Computed values

When Ca₇Bi₃O₂ (I4/mmm, tetragonal) (+2.4% biaxial (001) strain at constant perpendicular cell length) is calculated with LDA, the density of states within about 0.4 eV of the Fermi level is 0.494 states/eV per atom.
When Fe₂O₃ (Ia3̄, cubic) is calculated with r2SCAN, the formation energy is -1.54 eV per atom. As measured, Fe2O3 (hematite, R-3c) has a formation enthalpy of -196.5 kcal/mol, or -1.704 eV/atom (298 K).
We ran r2SCAN on Ba2LaBiO6 (C2/m) and found that its elastic Debye temperature is 322.9 K.
When BiS (P-3m1) is calculated with rev-vdW-DF2, the formation energy is -0.38 eV per atom.
When Ti₂PBi (P6₃/mmc, hexagonal) (fixed Ti₂PSb cell) is calculated with LDA, the density of states within about 0.2 eV of the Fermi level is 0.376 states/eV per atom.
We ran r2SCAN on Y2Mo2O7 (Fd-3m) (at 10 GPa) and found that its volume is 11.8 Å³ per atom. Experiment gives Y2Mo2O7 (Fd-3m) at ambient pressure a volume of 12.17 Å³/atom (diffraction).
When K3TaSeTe3 (R3m) (+1% uniaxial strain along [0001]) is calculated with r2SCAN, the electron effective mass is 0.99 electron masses.
We ran r2SCAN on In₂O₃ (C2/m, monoclinic) (under 10 GPa) and found that its electron effective mass is 0.18 electron masses. Measurements on In2O3 (Ia-3) at ambient pressure find an electron mass of 0.3 m_e (density-of-states).
We ran rev-vdW-DF2 on Sc2Zn2O5 (P-3m1) (remark: without LO-TO splitting) and found that its highest zone-center phonon is 570 cm⁻¹.
We ran PBEsol on Hg7Se6Te (R3m) (at 1.5 GPa) and found that its volume is 29.0 Å³ per atom.
We ran r2SCAN on Sn₄SeS₃ (Pm, monoclinic) (-3.6% isotropic strain within the (010) plane) and found that its volume is 24.5 Å³ per atom.
We ran PET-OMat-S (machine-learned potential) on UCu₂Si₂ (I4/mmm, tetragonal) and found that its volume is 15.6 Å³ per atom. Measurements on it find a volume of 15.75 Å³/atom (diffraction).